When Mg₂YCP (space group No. 99) is calculated with LDA, the electronic density of states near the Fermi level (within about 0.2 eV) is 0.116 states/eV per atom.
We ran r2SCAN on Pb₂TiMnO₆ (space group No. 123) and found that its electronic density of states near the Fermi level (within about 0.2 eV) is 0.091 states/eV per atom, its DOS spin polarization near E_F is 71.06 % and its maximum atom-resolved spin moment is 2.765 Bohr magnetons.
We ran PBE on ScZr₃Si₄ (space group No. 44) (ε_biax = +3% in the (001) plane, all other strains zero) and found that its electronic density of states near the Fermi level (within about 0.2 eV) is 0.507 states/eV per atom, its E_strained − E_unstrained is 28.51 meV per atom and its average in-plane stress (tensile positive) is 8.197 GPa.
When Pd₅CoSi₂Ge (space group No. 38) (-3% [100] uniaxial strain, lateral dimensions fixed) is calculated with LDA, the electronic density of states near the Fermi level (within about 0.2 eV) is 0.430 states/eV per atom.
When rutile-type ruthenium(IV) oxide ((001) plane strained biaxially by +1.2%) is calculated with r2SCAN, the electronic density of states near the Fermi level (within about 0.2 eV) is 0.525 states/eV per atom.
We ran PBEsol on B33 ZrNi (space group No. 63) and found that its electronic density of states near the Fermi level (within about 0.2 eV) is 0.678 states/eV per atom and its average Fermi velocity is 3.171 10⁵ m/s.
When Pd (palladium) is calculated with SCAN, the electronic density of states near the Fermi level (within about 0.2 eV) is 2.017 states/eV per atom, the average Fermi velocity is 3.011 10⁵ m/s, the Voigt–Reuss–Hill shear modulus is 42.21 GPa, the Hill-averaged Young's modulus is 118.2 GPa, the single-crystal elastic constant C11 is 227.7 GPa and the single-crystal elastic constant C12 is 183.4 GPa. When it is measured, the shear modulus is 43.44 GPa (fcc (A1)), the Young's modulus is 117 GPa (fcc), the C11 is 227.1 GPa (cubic, single crystal) and the C12 is 173 GPa (single crystal, 298 K).
We ran PBE on MoAs (molybdenum monoarsenide) (space group No. 194) and found that its electronic density of states near the Fermi level (within about 0.2 eV) is 0.505 states/eV per atom and its average Fermi velocity is 5.271 10⁵ m/s.
We ran PBE on AuCdGe₈ (space group No. 65) (remark: doubtful) and found that its electronic density of states near the Fermi level (within about 0.2 eV) is 0.380 states/eV per atom.
When MgZrRuZn (space group No. 216) is calculated with LDA, the electronic density of states near the Fermi level (within about 0.2 eV) is 0.671 states/eV per atom and the average Fermi velocity is 4.171 10⁵ m/s.
We ran PBEsol on SnWSe₄ (space group No. 10) and found that its electronic density of states near the Fermi level (within about 0.2 eV) is 0.396 states/eV per atom.
When SiWS₅ (space group No. 107) is calculated with PBE, the electronic density of states near the Fermi level (within about 0.2 eV) is 0.453 states/eV per atom.
We ran PBE on CoPtGeSi (space group No. 4) and found that its electronic density of states near the Fermi level (within about 0.2 eV) is 0.531 states/eV per atom.
We ran r2SCAN on Hf₄CN₂ (space group No. 119) (uniaxial strain ε = -1.5% along [110]) and found that its electronic density of states near the Fermi level (within about 0.2 eV) is 0.524 states/eV per atom, its E_strained − E_unstrained is 2.420 meV per atom and its uniaxial stress σ (positive in tension) is -3.907 GPa.
When ordered Zr₀.₂₅Ti₀.₇₅Si₀.₅Ge₀.₅ (space group No. 47) is calculated with rSCAN, the electronic density of states near the Fermi level (within about 0.2 eV) is 0.523 states/eV per atom.
We ran PBE+D3(BJ)-ATM on CuGaSSe (space group No. 156) and found that its electronic density of states near the Fermi level (within about 0.2 eV) is 0.515 states/eV per atom.
When stannite-type Cu₂ZnGeTe₄ (ε_biax = +2.4% in the (001) plane, all other strains zero) is calculated with PBE+D3(BJ) (remark: doubtful), the electronic density of states near the Fermi level (within about 0.2 eV) is 0.136 states/eV per atom.
We ran PBE on Ag₂Sn₃ (space group No. 164) (uniaxial strain ε = -3% along [11-20]) and found that its electronic density of states near the Fermi level (within about 0.2 eV) is 0.443 states/eV per atom and its uniaxial stress σ (positive in tension) is -0.594 GPa.
When CuF (space group I4/mmm) is calculated with LAK, the electronic density of states near the Fermi level (within about 0.2 eV) is 0.426 states/eV per atom, the average Fermi velocity is 1.966 10⁵ m/s, the DOS spin polarization near E_F is -66.13 % and the maximum atom-resolved spin moment is 0.066 Bohr magnetons.
We ran PW91 on VAg3 (space group Pm-3m) (+1% uniaxial strain along [111]) and found that its electronic density of states near the Fermi level (within about 0.2 eV) is 0.708 states/eV per atom, its average Fermi velocity is 3.343 10⁵ m/s, its DOS spin polarization near E_F is 33.24 % and its maximum atom-resolved spin moment is 2.624 Bohr magnetons.
We ran PBEsol on Hf₂Zr₃CN₄ (space group No. 166) ((0001) plane strained biaxially by -1%) and found that its electronic density of states near the Fermi level (within about 0.2 eV) is 0.314 states/eV per atom, its E_strained − E_unstrained is 3.613 meV per atom and its average in-plane stress (tensile positive) is -4.859 GPa.
When MnCoPtNi (space group No. 25) (ε_biax = +1% in the (100) plane, all other strains zero) is calculated with TPSS, the electronic density of states near the Fermi level (within about 0.2 eV) is 0.813 states/eV per atom, the average Fermi velocity is 3.009 10⁵ m/s, the DOS spin polarization near E_F is -32.28 % and the maximum atom-resolved spin moment is 3.354 Bohr magnetons.
When HfTe2 (space group P-3m1) (at 6 GPa) is calculated with r²SCAN+rVV10, the electronic density of states near the Fermi level (within about 0.2 eV) is 0.246 states/eV per atom and the average Fermi velocity is 5.469 10⁵ m/s.
We ran r2SCAN on bcc cobalt and found that its electronic density of states near the Fermi level (within about 0.2 eV) is 0.904 states/eV per atom, its average Fermi velocity is 5.069 10⁵ m/s, its DOS spin polarization near E_F is -73.07 % and its maximum atom-resolved spin moment is 2.106 Bohr magnetons. In experiments on Co (Im-3m), the ordered moment is 1.7 μB (film, for Co).
We ran PBE on a 2D slab of WHfS₄ (lattice fixed to that of WMoS₄) and found that its electronic density of states near the Fermi level (within about 0.2 eV) is 0.472 states/eV per atom.
We ran rev-vdW-DF2 on NbCuCoAg (space group No. 47) and found that its electronic density of states near the Fermi level (within about 0.2 eV) is 0.868 states/eV per atom and its average Fermi velocity is 3.496 10⁵ m/s.
When Fe₂PtPd (space group No. 65) is calculated with PBEsol, the electronic density of states near the Fermi level (within about 0.2 eV) is 0.643 states/eV per atom, the average Fermi velocity is 4.407 10⁵ m/s, the DOS spin polarization near E_F is -44.71 % and the maximum atom-resolved spin moment is 2.844 Bohr magnetons.
When AgF (silver(I) fluoride) (space group No. 221) ((001) plane strained biaxially by +1%) is calculated with PBEsol (remark: doubtful), the electronic density of states near the Fermi level (within about 0.2 eV) is 0.147 states/eV per atom.
When Y₂NP (space group No. 166) is calculated with PBEsol, the electronic density of states near the Fermi level (within about 0.2 eV) is 0.136 states/eV per atom.
We ran PBE on PdCoGaAl (space group No. 99) (P = 8 GPa) and found that its electronic density of states near the Fermi level (within about 0.2 eV) is 0.440 states/eV per atom, its average Fermi velocity is 5.378 10⁵ m/s, its DOS spin polarization near E_F is 17.16 % and its maximum atom-resolved spin moment is 0.443 Bohr magnetons.
When Sn6PbSi3 (space group Cm) (-4.5% uniaxial strain along [100], other dimensions held) is calculated with r2SCAN, the electronic density of states near the Fermi level (within about 0.2 eV) is 0.025 states/eV per atom, the E_strained − E_unstrained is 21.32 meV per atom and the uniaxial stress σ (positive in tension) is -5.051 GPa.
We ran BLYP on Pd2GeSi (space group C222) and found that its electronic density of states near the Fermi level (within about 0.2 eV) is 0.371 states/eV per atom and its average Fermi velocity is 5.657 10⁵ m/s.